- InAu2Ac2 (space group #127): r2SCAN average volume per atom 29.3 Å³ per atom
- Zr3Sc2Lu2O12 (space group #1): r2SCAN average volume per atom 12.2 Å³ per atom
- NbAcRa2O6 (space group #146): r²SCANh average volume per atom 17.9 Å³ per atom
- Pt2DySb (space group #62): PBE average volume per atom 20.9 Å³ per atom
- GdB5O9 (space group #1): r2SCAN average volume per atom 8.2 Å³ per atom
- tantalum dioxide fluoride (TaO2F) (space group #51): r2SCAN average volume per atom 15.0 Å³ per atom
- Al2Se2S (space group Imm2): r²SCAN+rVV10 average volume per atom 23.8 Å³ per atom
- CoLaAsO (space group #129): r2SCAN average volume per atom 17.3 Å³ per atom
- SrHgSbH (space group P3m1): r²SCANh average volume per atom 23.9 Å³ per atom
- Al2NiGeO6 (space group #146): r2SCAN average volume per atom 9.0 Å³ per atom
- SnNiGd (space group #62): r2SCAN average volume per atom 20.6 Å³ per atom; vs lab value: volume 20.76 Å³/atom (diffraction)
- TlPO2F2 (space group P21/m): rev-vdW-DF2 average volume per atom 17.7 Å³ per atom
- Co2Ni3Zn2Se7 (space group #5): r2SCAN average volume per atom 21.0 Å³ per atom
- L10 CuNi: PBEsol average volume per atom 10.8 Å³ per atom
- YMg2NiAl2 (space group Cmcm): PBE average volume per atom 19.4 Å³ per atom
- NiBiNa4O6 (space group #5): r²SCAN+U average volume per atom 11.7 Å³ per atom
- ordered Hf0.5Zr0.5I3 (space group #157): r²SCAN+rVV10 average volume per atom 38.0 Å³ per atom
- Os2Ru4Nd3P6 (space group #139): r2SCAN average volume per atom 16.9 Å³ per atom
- KFeF4 (space group Cmc21): PBE average volume per atom 15.8 Å³ per atom; vs lab value: KFeF4 (Pmn21): volume 15.11 Å³/atom (diffraction)
- MoTaBa2O6 (space group #225): r2SCAN average volume per atom 13.8 Å³ per atom
- tetragonal potassium azide (space group #140): r2SCAN average volume per atom 16.3 Å³ per atom; vs lab value: volume 16.62 Å³/atom (diffraction)
- Sc3As2 (space group #127): r2SCAN average volume per atom 19.8 Å³ per atom; vs lab value: Sc3As2 (Pnma): volume 20.49 Å³/atom (diffraction)
- lanthanum trihydroxide (La(OH)3) (space group #44): r²SCAN+D4 average volume per atom 10.2 Å³ per atom
- InIrPa (space group #62), spin-unpolarized: r2SCAN average volume per atom 21.5 Å³ per atom